Crystal	Symmetry	System	expt.	Method	Remark	Result
MgCd2O3 (magnesium cadmium oxide)	#36	(100) slab, film 15.8 angstroms in thickness	-	r²SCAN	-	ionization energy 6.0 eV
Ir-Co-Ni-Ga compound IrCo2NiGa4	#166	-	-	HSE06	doubtful: it includes the strain energy of another functional's geometry	energy of formation -0.4 eV/atom
Hf3Zr2MnGaSb2	Amm2	-	-	PBEsol	-	mean distance from Mn to its 11 nearest neighbours 3.096 Å
WAs2 (tungsten arsenide)	#12	tungsten-site iridium, site fraction 1/12	-	SG4	-	density of states within about 0.4 eV of the Fermi level 0.383 states/eV per atom
Pd13Tl9	P-3m1	neutral Pd vacancy (site 1 of 4), 44-atom cell, Tl-rich	-	PBEsol	-	defect formation energy 0.8 eV
CsKAcBiTe4	#10	-	-	HSE06	-	volume 42 Å³/atom
(010) double perovskite La2ZnTiO6 surface	-	film 11.2 angstroms in thickness	-	HSE06	-	surface energy 1.0 J/m2
Pd2Te3Se	P21	-	-	r²SCAN+rVV10	-	calculated gap between filled and empty levels 0.000 eV
TiN3Cl3	#2	neutral vacancy on the chlorine sublattice (site 2 of 3), 28-atom supercell	-	rVV10	-	calculated widest gap near the Fermi level 1.740 eV; calculated gap between filled and empty levels 0.296 eV
Sr4As2ClBr	#10	-	-	GLLB-SC	doubtful	mean electron mass 0.49 m_e
RuPdO4 (ruthenium palladium oxide)	#65	(010) slab, film 9.5 angstroms in thickness	-	PBEsol	-	work function 6.4 eV
TeO2	#46	-	TeO2 (alpha-TeO2 (paratellurite), P41212): smallest direct gap = 3.79 eV (powder, diffuse reflectance spectroscopy)	PBEsol	-	calculated smallest direct gap 2.700 eV
Ba3SiI2	#70	-	-	PBEsol	doubtful: the gap is so narrow that the bands may be crossed or inverted	calculated band gap 0.1 eV
Hf-Au-Ag compound HfAuAg	#129	(100) slab, film 10.3 angstroms in thickness	-	HSE06	doubtful: it includes the strain energy of another functional's geometry	surface energy 1.6 J/m2
Ca-Ni-Zn compound Ca2Ni2Zn	#71	(100) slab, film 8.2 angstroms in thickness	-	HSE06	-	calculated band gap 0.0 eV
Sc-Ir-Au compound ScIrAu2	#123	scandium-site hafnium, site fraction 1/8	-	SG4	doubtful: it includes the strain energy of another functional's geometry	substitution energy 0.3 eV
HfTiSnS6 (hafnium titanium tin sulfide)	#156	neutral tin-on-titanium antisite defect, 36-site supercell, all Δμ = 0 relative to the elemental phases	-	HSE06+D3(BJ)	doubtful: it includes the strain energy of another functional's geometry	defect formation energy 3.0 eV
MnCN2	R-3m	As substituting for N, 1 in 16	undoped MnCN2 (R-3m): band gap = 3.4 eV (powder, 295 K, N K-edge X-ray emission and absorption)	DD-PBE0	-	calculated widest gap near the Fermi level 2.110 eV; calculated gap between filled and empty levels 2.110 eV; net spin moment of the cell 0.000 μB; largest spin moment on one atom 4.396 μB
InHBr	C2/m	-	-	r²SCAN	-	calculated smallest direct gap 2.648 eV
Sc5Ge3	P63/mcm	Sb substituting for Sc (8-fold site), 1 in 20	-	r²SCAN	-	substitution energy 2.5 eV
YMn2Al2C (yttrium manganese aluminum carbide)	#123	-	-	PBEsol	-	density of states within about 0.4 eV of the Fermi level 0.543 states/eV per atom; spin polarisation near the Fermi level -13.94 %; largest spin moment on one atom 0.932 μB
Ba2Sr2ZnHgBi4	#8	-	-	LDA	doubtful: it includes the strain energy of another functional's geometry	energy of formation -0.8 eV/atom
Ca-Au-Sn compound Ca3Au9Sn2	#12	calcium-site zirconium (18-fold site), site fraction 1/6	-	r²SCAN+D3(BJ)	-	density of states within about 0.4 eV of the Fermi level 0.388 states/eV per atom
Ga2Te5 (gallium telluride)	#36	2D sheet, 2L	-	LDA	doubtful	electron affinity 4.4 eV